Calculated properties

Calculations on Ni₃Pt₂Fe₄Mn (space group P4mm) with DFT (r2SCAN) yield a N(E) within ~0.2 eV of EF of 0.690 states/eV per atom, a spin polarization near EF of -56.90 % and a largest on-site spin moment of 3.772 μB.

With DFT-PBE, we obtain for TaTiSi₄ (space group F222) (-4.5% biaxial strain in the (001) plane, other dimensions held) a N(E) within ~0.2 eV of EF of 0.281 states/eV per atom, an elastic strain energy of 81.30 meV atom⁻¹ and an average in-plane normal stress (+ tensile, − compressive) of -22.16 GPa.

Calculations on NbBiBa₂O₆ (space group P4/mmm) (at 7.5 GPa) with revTPSS yield a N(E) within ~0.2 eV of EF of 0.139 states/eV per atom.

Calculations on HfSi (space group Cmmm) with DFT-PBEsol yield a N(E) within ~0.2 eV of EF of 0.405 states/eV per atom.

With PBE+D3(BJ), we obtain for ReMoS₄ (space group P6̄m2) a N(E) within ~0.2 eV of EF of 0.561 states/eV per atom.

With vdW-DF-C09, we obtain for TaWSe₂Te₂ (space group P6̄m2) a N(E) within ~0.2 eV of EF of 0.544 states/eV per atom.

Calculations on ordered Si₀.₅Sn₀.₅ (space group R3̄m) with DFT (LDA) yield a N(E) within ~0.2 eV of EF of 0.164 states/eV per atom.

With DFT-PBE, we obtain for NbRuSr₂O₆ (space group I4/m) (+0.75% biaxial strain in the (001) plane) a N(E) within ~0.2 eV of EF of 0.337 states/eV per atom, a spin polarization near EF of -85.10 %, a largest on-site spin moment of 0.769 μB, an elastic strain energy of 1.194 meV atom⁻¹ and an average in-plane normal stress (+ tensile, − compressive) of 2.257 GPa.

Calculations on PtZn (space group P63/mmc) with revPBE+SOC yield a N(E) within ~0.2 eV of EF of 0.290 states/eV per atom.

Calculations on Cu₃Au₇ (space group C2) (+3% biaxial strain in the (100) plane, other dimensions held) with PBE+D3(BJ) (remark: doubtful: the k-mesh, or the interpolation on it, may be too coarse) yield a N(E) within ~0.2 eV of EF of 0.344 states/eV per atom.

Experiment gives Au2Mn (I4/mmm) an ordered moment of 3.6 μB (powder, for Mn, 0 K, neutron diffraction). Calculations on Au₂Mn (space group I4/mmm) with optB86b-vdW yield a N(E) within ~0.2 eV of EF of 0.332 states/eV per atom, an avg. Fermi velocity vF of 7.752 10⁵ m/s, a spin polarization near EF of -5.85 % and a largest on-site spin moment of 3.788 μB.

Calculations on Co₃Ti₃GeSi₂ (space group P6̄2m) with optB86b-vdW yield a N(E) within ~0.2 eV of EF of 0.783 states/eV per atom.

In the lab, PtFe3 (ordered fcc, Pm-3m) at ambient pressure shows an ordered moment of 2.7 μB (for Fe). Calculations on L12 PtFe₃ (space group Pm3̄m) (at 12 GPa) with DFT-PBE yield a N(E) within ~0.2 eV of EF of 1.103 states/eV per atom, a spin polarization near EF of -40.57 % and a largest on-site spin moment of 2.604 μB.

Calculations on SnSi₂CGe₂ (space group Cm) (+2.4% biaxial strain in the (001) plane) with DFT-PBE (remark: doubtful) yield a N(E) within ~0.2 eV of EF of 0.147 states/eV per atom.

With DFT (LDA), we obtain for TiPtSe4 (space group P2/m) a N(E) within ~0.2 eV of EF of 0.288 states/eV per atom.

Calculations on TaHfS₂Se₂ (space group Pm) (+3% biaxial strain in the (100) plane, other dimensions held) with PBE+D3(BJ) yield a N(E) within ~0.2 eV of EF of 0.403 states/eV per atom, an elastic strain energy of 19.39 meV atom⁻¹ and an average in-plane normal stress (+ tensile, − compressive) of 4.661 GPa.

With DFT-PBE, we obtain for 1T-nickel ditelluride (space group P3̄m1) a N(E) within ~0.2 eV of EF of 0.527 states/eV per atom and an avg. Fermi velocity vF of 6.059 10⁵ m/s.

With vdW-DF-cx, we obtain for Sn₂Ag₃Ni₃ (space group P4mm) a N(E) within ~0.2 eV of EF of 0.612 states/eV per atom.

Experiment gives PdCo (phase not stated) an ordered moment of 2 μB (for Co, neutron diffraction). Calculations on PdCo (space group Cmmm) with DFT-PBEsol yield a N(E) within ~0.2 eV of EF of 0.991 states/eV per atom, a spin polarization near EF of -73.27 % and a largest on-site spin moment of 1.886 μB.

With DFT-PBEsol, we obtain for Zn₅Ce (space group P6/mmm) (+1.2% biaxial strain in the (11-20) plane) (remark: doubtful) a N(E) within ~0.2 eV of EF of 1.258 states/eV per atom and a spin polarization near EF of 56.32 %.

With DFT (r2SCAN), we obtain for MoWAs₂I₂ (space group P6̄m2) a N(E) within ~0.2 eV of EF of 1.025 states/eV per atom.

With LDA+SOC, we obtain for PtTaSe₂Te₂ (space group P2/m) a N(E) within ~0.2 eV of EF of 0.667 states/eV per atom.

With TPSS, we obtain for NbZrCN (space group R3m) a N(E) within ~0.2 eV of EF of 0.335 states/eV per atom and an avg. Fermi velocity vF of 6.622 10⁵ m/s.

With optB88-vdW, we obtain for NbWSi₂ (space group Immm) a N(E) within ~0.2 eV of EF of 0.557 states/eV per atom and an avg. Fermi velocity vF of 6.812 10⁵ m/s.